Computed values

Task: estimate the r2SCAN result for beta-Fe$_2$PO$_5$ (remark: not the ground state).
Answer: atomic volume 11 Å^3/atom
In the lab, Fe2PO5 (I41/amd) shows a volume of 11.13 Å³/atom (17 K, diffraction).